| Crystal | Symmetry | System | Method | Result | observed |
|---|---|---|---|---|---|
| Sr2Y2NaAgSe6 | Amm2 | - | HSE06 hybrid DFT | calculated Eg (direct) 2.517 eV | - |
| MgBeZn2O4 | I-42m, No. 121 | - | PBE0 | calculated Eg (direct) 4.683 eV; G_VRH 63.98 GPa; VRH Young's modulus 169.0 GPa; C11 211.9 GPa; C12 128.8 GPa; C13 135.4 GPa | - |
| SrCaS2O8 | P-3m1 | - | HSE06 hybrid DFT | calculated Eg (direct) 7.138 eV | - |
| SrBi2O6 | P-31m, No. 162 | - | HSE06 hybrid DFT | calculated Eg (direct) 2.913 eV | - |
| Zn2SnGeN4 | I-4 | +0.5% uniaxial strain along [001] | PBEsol0+SOC | calculated Eg (direct) 2.612 eV | - |
| HfZrS4 | P2/m, No. 10 | -3% strain along [010], no Poisson relaxation | r2SCAN+D3(BJ) | calculated Eg (direct) 1.030 eV | - |
| GaAl6P7 | R3m | - | vdW-DF3-opt2 | calculated Eg (direct) 2.026 eV | - |
| MgZnSe2 | P-4m2, No. 115 | +2.25% (001) biaxial strain | DD-RSH-CAM | calculated Eg (direct) 3.224 eV | - |
| IBr3 | P-1, No. 2 | - | DD-RSH-CAM | calculated Eg (direct) 3.064 eV | - |
| RbCsI2S6 | Pm, No. 6 | - | HSE06 hybrid DFT | calculated Eg (direct) 2.065 eV | - |
| strontium orthogermanate | P21/m, No. 11 | - | AM05 | calculated Eg (direct) 3.760 eV | - |
| xenotime-type lutetium orthophosphate | - | +1.5% strain applied along the [001] axis | GGA-PBEsol | calculated Eg (direct) 5.889 eV | unstrained LuPO4 (I41/amd): band gap = 8.27 eV (approximate value) |
| RaSrBr4 | R-3m | +3% biaxial strain in the (0001) plane, other dimensions held | M08-SO | calculated Eg (direct) 6.495 eV | - |
| GaAl4N5 | I4/m, No. 87 | external pressure of 8 GPa | r2SCAN meta-GGA | calculated Eg (direct) 4.797 eV | - |
| hexagonal gallium(III) phosphide | - | -2.25% (11-20) biaxial strain, out-of-plane dimension fixed | DFT-LDA | calculated Eg (direct) 1.198 eV | GaP (P63mc): band gap = 2.19 eV (nanostructure, film, 10 K, photoluminescence excitation) |
| Ga4N3P | I-42m, No. 121 | - | HSE06 hybrid DFT | calculated Eg (direct) 1.752 eV | - |
| Na2TaNb5O16 | P1 | - | HSE06 hybrid DFT | calculated Eg (direct) 4.504 eV | - |
| RbAuSe | Cmcm, No. 63 | - | r2SCAN meta-GGA | calculated Eg (direct) 2.384 eV | - |
| Ga2AlNP2 | Imm2, No. 44 | external pressure of 2 GPa | AK13 | calculated Eg (direct) 1.208 eV | - |
| K3NaCl4 | Cmmm, No. 65 | - | DD-PBE0 | calculated Eg (direct) 8.688 eV | - |
| Y3GaO6 | Cmc21, No. 36 | - | N12 | calculated Eg (direct) 4.230 eV | band gap = 5.49 eV (powder, UV-visible absorption) |
| PtClBr3 | Cc, No. 9 | - | r2SCAN meta-GGA | calculated Eg (direct) 1.288 eV | - |
| HgGa4P4Te | R3m, No. 160 | -1.2% (0001) biaxial strain | HSE06 hybrid DFT | calculated Eg (direct) 0.386 eV; strain energy per atom 3.343 meV per atom; avg. in-plane stress (+ = tension) -2.010 GPa | - |
| open-framework Si (Si24) | Cmcm | +2.25% shear strain between [010] and [001] | RS-DDH | calculated Eg (direct) 1.014 eV | unstrained Si (Cmcm): smallest direct gap = 1.39 eV (powder, optical absorption edge) |